Within DFT-r2SCAN, ordered Mg0.5Hg0.5Se [I-42d, #122] is found to have a volume of 27.7 Å3/atom. Within DFT-r2SCAN, Na2HgF6 [P21/c, #14] (ISPIN = 1) is found to have a volume of 14.1 Å3/atom. Fe7Al12 [P-1] was studied in DFT-r2SCAN, where its volume equals 13.6 Å3/atom. PbSb2Te4 [R-3m, #166] was studied in r²SCAN+rVV10, where its volume equals 33.4 Å3/atom. BiMnS2Cl [Pnma] was studied in DFT-r2SCAN, where its volume equals 22.6 Å3/atom. As measured, BiMnS2Cl (Pnma) has a volume of 22.68 Å³/atom (diffraction). Ba2Ge3O8 [P21/c, #14] was studied in r²SCAN0, where its volume equals 16.8 Å3/atom. Within r²SCAN+rVV10, K2Si4O9 [P63/m] is found to have a volume of 11.9 Å3/atom. As measured, it has a volume of 12.00 Å³/atom (diffraction). HfH2Te [R-3m] was studied in r²SCAN+rVV10, where its volume equals 14.6 Å3/atom. Sr4Te3 [R-3m, #166] was studied in DFT-r2SCAN, where its volume equals 41.5 Å3/atom. Ba3AlO5 [I4/mcm, #140] was studied in DFT-r2SCAN, where its volume equals 16.9 Å3/atom. Pd2Ag2Al [I4/mmm, #139] was studied in DFT-r2SCAN, where its volume equals 15.5 Å3/atom. Ca6SnO8 [Fm-3m, #225] was studied in DFT-r2SCAN, where its volume equals 14.4 Å3/atom. Within DFT-r2SCAN, LaMn2P2 [I4/mmm, #139] is found to have a volume of 18.5 Å3/atom. Sb2As3Se9 [P21/c, #14] was studied in r²SCAN+rVV10, where its volume equals 29.2 Å3/atom. SrIn2Se4 [Fddd, #70] was studied in HSEsol, where its volume equals 28.6 Å3/atom. Within HSEsol, ReO3-type calcium hexafluorozirconate is found to have a volume of 19.0 Å3/atom.